{"formula": "TiVO4", "sg": "I-4m2", "case": "+1.5% biaxial strain in the (110) plane", "xc": "PET-OMat-S (machine-learned potential)", "atomic volume [A^3/atom]": 11.8}
{"formula": "Li2PdP2O7", "sg": "Imma", "xc": "PBE", "unit-cell parameter a [Å]": 6.510, "unit-cell edge length b [Å]": 13.18, "unit-cell edge length c [Å]": 7.331, "density ρ [g cm⁻³]": 3.106, "⟨dNN⟩ [Å]": 1.658, "expt.": "a = 7.495, b = 12.586, c = 5.812 Å (diffraction, on the paper's own axes)"}
{"formula": "MgLaScO4", "sg": "I4mm, tetragonal", "case": "at 8 GPa", "xc": "PBEsol", "computed lowest direct band-gap energy E_dir [eV]": 2.846}
{"formula": "κ-Co3AlC", "sg": "Pm-3m, cubic", "xc": "PBEsol", "remark": "doubtful: the average over energy may be far from the value at the Fermi level itself, and can even change the other way", "average DOS within approximately ±0.2 eV of the Fermi level [states/eV per atom]": 0.523}